Simulation summary

WMoSe₄ (Pmma), under biaxial strain of +2% in the (100) plane by HSE06@PBE => theoretical smallest direct gap 1.638 eV [observed: unstrained WMoSe4 (alloy, P63/mmc): smallest direct gap = 1.56 eV (optical absorption at room temperature)]
AlTaO₄ (Pc) by r²SCAN => volume 10 Å³ per atom [observed: AlTaO4 (C2/m): volume = 11.73 Å³/atom (diffraction)]
Ga₃AlN₂P₂ (Cmm2) by DFT-LDA (remark: doubtful: it includes the strain energy of another functional's geometry) => energy of formation -0.5 eV per atom
ZrTi₃O₈ (Pm), +2% uniaxial deformation along [100] by HSE => theoretical smallest direct gap 4.691 eV
LiCu₃O₂ (R3̄m) by PBE+U => volume 13 Å³ per atom
hexagonal diamond Si, under biaxial strain of +0.5% in the (101̄0) plane by GGA-PBEsol => lowest optical phonon at the zone centre (negative if imaginary) 96.27 cm⁻¹
TiVO₄ (Pmc2₁) by GGA-PBE => net moment 0.2 μB per atom
HfTi₃N₄ (P4/mmm) by GGA-PBEsol => theoretical band gap 0.0 eV
LiNbMoO₆ (R3) by GGA-PBE => volume 12 Å³ per atom
Cs₂ZnS₂ (Ibam), under biaxial strain of +4.5% in the (001) plane, other dimensions fixed by HSE06@PBE => theoretical smallest direct gap 3.810 eV
Ge₃C (P3m1) by GGA-PBE => density 4.935 g/cm³, mean distance to the nearest neighbour 2.193 Å, lattice constant a 3.821 Å, lattice constant c 12.24 Å, mean distance from the C site to its 4 nearest neighbours 2.176 Å
InGaTe2 (P63mc) by r²SCAN+rVV10 => theoretical band gap 0.3 eV
Al₂InGaSe₆ (P6̄m2) by GGA-PBEsol => energy of formation -0.4 eV per atom
rutile TiO₂ (P4₂/mnm), +1% uniaxial deformation along [001] by GW (G₀W₀@PBE) => theoretical smallest direct gap 3.172 eV [observed: unstrained TiO2 (rutile, P42/mnm): smallest direct gap = 3.2 eV]
WMo2S6 (P3m1), -1% uniaxial strain along [11-20] by GGA-PBEsol => theoretical band gap 0.8 eV
hcp Ag, under biaxial strain of -1.5% in the (0001) plane by GGA-PBE => volume 18 Å³ per atom [observed: unstrained Ag (P63/mmc): volume = 17.81 Å³/atom (diffraction)]